Simulation summary

Calculations on fcc Ti with PET-OMat-S (machine-learned potential) yield an average volume per atom of 17.2 Å3/atom. In the lab, Ti (P63/mmc) shows a volume of 17.66 Å³/atom (diffraction).

Calculations on Fe2Pt3Ni3 (P4mm) (+2% biaxial strain in the (001) plane, other dimensions held) with GGA-PBEsol yield a total magnetic moment per atom of 1.15 Bohr magnetons per atom.

With PET-MAD-S 1.6 (machine-learned potential), we obtain for BiGeScTe4 (I-4m2, no. 119) an average volume per atom of 32.1 Å3/atom.

Calculations on half-Heusler MgCuSb (F-43m) with r²SCAN yield an electronic DOS in a window of about ±0.2 eV centered on the Fermi energy of 0.098 states/eV per atom.